DFT results

According to SevenNet-0 (machine-learned potential), rhombohedral VTi2Zr2N5 (space group R-3m) has a minimum optical phonon frequency ω_min at the Γ point (imaginary modes negative) of 101.7 cm⁻¹.
At the MS2 level, antifluorite Na2Se (space group Fm-3m) (+2% uniaxial strain along [001]) shows a volume per atom of 26.0 Å3/atom. Experimentally, unstrained Na2Se (Fm-3m) has a volume of 26.31 Å³/atom (diffraction).